First-principles data

formula & symmetry & case & method & remark & result & expt. \\
\hline
BaHfAs2O8 & P-3 & - & HSE06 & - & computed maximum gap around the Fermi energy 6.024 eV; computed energy gap between occupied and unoccupied states 6.024 eV & - \\
Nb2Tl5S4Br9 & C2/m & In substituting for Tl (6-fold site), 1 in 10 & DSH & - & computed maximum gap around the Fermi energy 3.432 eV; computed energy gap between occupied and unoccupied states 3.432 eV & - \\
Rb2Zn3O4 & C2/c & neutral O vacancy (site 1 of 2), 36-atom cell & RS-DDH & - & computed maximum gap around the Fermi energy 3.527 eV; computed energy gap between occupied and unoccupied states 3.527 eV & - \\
Tl2MnSnTe4 & I-42m & Zn substituting for Tl, 1 in 8 & r2SCAN & not the ground state & computed maximum gap around the Fermi energy 0.260 eV; computed energy gap between occupied and unoccupied states 0.194 eV & - \\
KGeCl3 & P21/m & In substituting for Ge, 1 in 6 & B3LYP & - & computed maximum gap around the Fermi energy 2.260 eV; computed energy gap between occupied and unoccupied states 1.711 eV; total magnetic moment per cell 1 Bohr magnetons; highest spin magnetic moment among all atomic sites 0.264 Bohr magnetons & - \\
Ga6AlP3As4 & Cm, no. 8 & Pb substitutional on Ga (site 3 of 6), 1 in every 18 substituted & AM05 & - & computed maximum gap around the Fermi energy 0.674 eV; computed energy gap between occupied and unoccupied states 0.000 eV & - \\
Rb4CuSi2O7 & P-1 & N substituting for O (site 3 of 4), 1 in 14 & DD-RSH-CAM & - & computed maximum gap around the Fermi energy 5.270 eV; computed energy gap between occupied and unoccupied states 5.270 eV; total magnetic moment per cell 3 Bohr magnetons; highest spin magnetic moment among all atomic sites 0.838 Bohr magnetons & - \\
tantala & Cmmm, no. 65 & Cr substitutional on Ta, 1 in every 8 substituted & WC & - & computed maximum gap around the Fermi energy 0.958 eV; computed energy gap between occupied and unoccupied states 0.958 eV & Ta2O5 (phase not stated): band gap 4.0 eV (n-type) \\
SrSn2Se3 & P-3m1, no. 164 & neutral Sn monovacancy, 24-atom host supercell & r2SCANh & - & computed maximum gap around the Fermi energy 0.635 eV; computed energy gap between occupied and unoccupied states 0.508 eV & - \\
alpha-Si3N4 & P31c & Au substituting for Si (site 2 of 2), 1 in 12 & DSH & - & computed maximum gap around the Fermi energy 1.745 eV; computed energy gap between occupied and unoccupied states 0.000 eV; total magnetic moment per cell 1 Bohr magnetons; highest spin magnetic moment among all atomic sites 0.492 Bohr magnetons & undoped Si3N4 (P31c): optical gap 5.6 eV (powder, diffuse reflectance edge) \\
Y2I3 & C2/m, no. 12 & neutral I monovacancy (site 3 of 3), 30-atom host supercell & LDA & - & computed maximum gap around the Fermi energy 0.356 eV; computed energy gap between occupied and unoccupied states 0.356 eV & - \\
magnesium aluminum oxide & I41/amd, no. 141 & Fe substitutional on Mg, 1 in every 4 substituted & DSH & - & computed maximum gap around the Fermi energy 5.994 eV; computed energy gap between occupied and unoccupied states 5.994 eV; total magnetic moment per cell 4 Bohr magnetons; highest spin magnetic moment among all atomic sites 3.735 Bohr magnetons & - \\